How well do first-principles methods describe Hg(ClO3)(OH) (Pbcm)?

Volume
- calculated, r2SCAN+rVV10: 13.41 Å³/atom
- expt.: 13.60 Å³/atom (170 K, diffraction)